How well do first-principles methods describe C10H8CdCl2N2 (Pban)?

Volume. Calculations give 11.39 Å³/atom with r2SCAN+rVV10. Measurements give 11.69 Å³/atom (120 K, diffraction) and 11.63 Å³/atom (293 K, diffraction).